First-principles data

beta-silicon nitride, initial structure: P63; GGA-PBEsol; relative total energy (I-43d phase taken as zero): -83.99 meV per atom
KWN2F (P4/mmm, tetragonal); GGA-PBE; N(E) within ~0.2 eV of E_F: 0.317 states/eV per atom
BaSrMnSnO6 (P3m1, trigonal); r²SCAN; net magnetic moment μ: 0.30 μ_B/atom
MgZn5O6 (R3, rhombohedral); MACE-MPA-0 (machine-learned potential); E_form: -1.77 eV per atom
hexagonal tungsten disilicide (P6222, hexagonal); GGA-PBE; average volume per atom: 13.6 A^3/atom; vs observed: WSi2 (I4/mmm): volume 13.48 Å³/atom (diffraction)
MgNb2O5 (Cmcm, orthorhombic), in the MgTi2O5 lattice; GGA-PBEsol; mean distance to the closest neighbouring atom: 1.922 angstrom; average distance from the Nb site to its 6 nearest neighbors: 2.032 angstrom
CoFe (Imma); GGA-PBEsol; net magnetic moment μ: 2.17 μ_B/atom; vs observed: CoFe (Pm-3m): net moment 2.42 μB/atom (at room temperature, by vibrating sample magnetometry, on an annealed powder)
MgS (F-43m), +1.5% uniaxial strain along [111], other dimensions held; HSE06@PBE; calculated min. direct gap: 4.348 eV
HfNbW2O8 (C2/m, monoclinic); GGA-PBE; average distance from the W site to its 6 nearest neighbors: 2.029 angstrom
ScSbI6, sheet; PET-OMat-S (machine-learned potential) (remark: without LO-TO splitting); highest phonon wavenumber at q = 0 (without LO–TO splitting): 217 cm-1
ordered Mg0.5Zn0.5Se (R3m, rhombohedral); GGA-PBEsol; elastic stiffness constant C33: 97.08 GPa; elastic stiffness constant C44: 15.95 GPa; m_h* (harmonic average over directions): 0.300 mₑ
Y2CdZrO6 (P21/c), +3% uniaxial strain along [100]; GGA-PBE; maximum distance from Cd to its first-shell neighbors: 2.237 angstrom; mean transverse normal strain: -0.715 %
MgIr2O4 (Fd-3m), +3% biaxial strain in the (001) plane; GGA-PBE (remark: without LO-TO splitting); highest phonon wavenumber at q = 0 (without LO–TO splitting): 535 cm-1
SnZn3O4 (Cm); LDA (remark: doubtful: it includes the strain energy of another functional's geometry); E_form: -1.49 eV per atom
θ-TaN (P-6m2), -1.5% biaxial strain in the (0001) plane; GGA-PBE; lowest optical-branch frequency at the BZ center (negative for an imaginary mode): 528.0 cm-1
ZrTa2TiSi4 (Pmm2, orthorhombic); GGA-PBE (remark: doubtful: the k-mesh, or the interpolation on it, may be too coarse); N(E) within ~0.2 eV of E_F: 0.474 states/eV per atom